Calculations on scheelite-type BaWO4 (space group I41/a) (-1.5% biaxial strain in the (001) plane) with PBEsol yield a volume of 16.3 Å³ per atom. Calculations on LSAO (SrLaAlO4) (space group I4mm) with DSH yield a calculated smallest direct gap of 6.080 eV. With TASK, we obtain for GaAl3In6P10 (space group Pm) (-4.5% equibiaxial strain in (100)) a calculated smallest direct gap of 1.839 eV. Calculations on AuHf4GeC2 (space group P-6m2) (+3% biaxial strain parallel to (0001), zero out-of-plane strain) with PBEsol yield a calculated band gap of 0.00 eV. Calculations on K2Pd (space group P6/mmm) with HSE06 yield an energy of formation of 0.17 eV per atom. With r2SCAN, we obtain for K2TeI2Br2 (space group Amm2) an energy relative to the Fmmm order of 16.22 meV/atom. Calculations on antifluorite dipotassium hexachlororhenate (uniaxial strain ∥ [001]: +3%) with PBEsol (remark: not the ground state) yield a largest spin moment on one atom of 2.294 μB, an energy relative to the unstrained cell of 1.056 meV/atom and a uniaxial stress, positive in tension of 0.505 GPa. In experiments on unstrained K2ReCl6 (Fm-3m), the ordered moment is 2.7 μB (for Re, neutron diffraction). With HSE06, we obtain for AlGaZn2La (space group Imm2) a calculated band gap of 0.00 eV. Calculations on Fe5B2Si (space group I4/mcm) with BEEF-vdW yield a net moment of 1.07 μB per atom. As measured, it has a saturation moment per atom of 1.133 μB (tetragonal Cr5B3 type, ceramic, 5 K, SQUID magnetometry). With HSE06, we obtain for Ga3Ir7 (space group C2/m) a density of states within about 0.2 eV of the Fermi level of 0.507 states/eV per atom. Calculations on Cu2CeLaGe2 (space group P-6m2) with LDA yield a density of states within about 0.4 eV of the Fermi level of 1.746 states/eV per atom, a spin polarisation near the Fermi level of 34.62 % and a largest spin moment on one atom of 0.480 μB. With r2SCAN, we obtain for Cu4ZrIn (space group F-43m) an energy of formation of -0.16 eV per atom.